Computed values

In₂₄Al₇BN₃₂ (space group P1), (1̄11) face
functional: DFT (r2SCAN)
remark: may be polar
surface energy: 1.5 J/m2

chalcopyrite MgSiP₂
functional: evGW0 from r2SCAN
least direct gap by evGW0: 2.40 eV
experiment: band gap = 2.34 eV (chalcopyrite, UV-vis-NIR transmittance)

PrMgGe (space group P4/nmm), (001) face
functional: DFT (r2SCAN)
surface energy: 0.9 J/m2

GdY₃Te₄I₄ (space group Cmm2)
functional: DFT (r2SCAN)
volume: 40 Å³/atom

Zr₆N₅ (space group C2/m), fluorine at an interstitial site (Fᵢ)
functional: DFT (r2SCAN)
binding energy of one added F atom: 3.49 eV
volume that one added F atom takes up: 4.1 Å³
change of the cell's net moment with one F atom added: 0.00 μB

scheelite-type AgTcO₄, (123) face
functional: DFT (r2SCAN)
surface energy: 0.3 J/m2

Cr₂UO₆ (space group P3̄1m)
functional: r2SCAN+U
calculated least direct gap: 1.22 eV
calculated band gap with spin-orbit coupling: 1.05 eV

Ba₂Ti₁₁O₂₄ (space group P1), (11̄0) face
functional: DFT (r2SCAN)
remark: may be polar
surface energy: 1.1 J/m2

Ca₄IrO₆ (space group R3̄c), (112̄0) face
functional: the study of adsorption in HSE06+D4 (starting from r2SCAN's structures)
adsorption energy of H by HSE06+D4: -1.15 eV

Ta₂Pt₃S₈ (space group Pbam)
functional: r2SCAN, on the structure from r2SCAN
electronic permittivity in r2SCAN: 10.28

CaIrZn₂ (space group Pnma)
functional: DFT (r2SCAN)
bulk modulus: 69 GPa

Na₃OBr (space group Pm3̄m)
functional: hybrid DFT (HSE06)
calculated band gap: 3.4 eV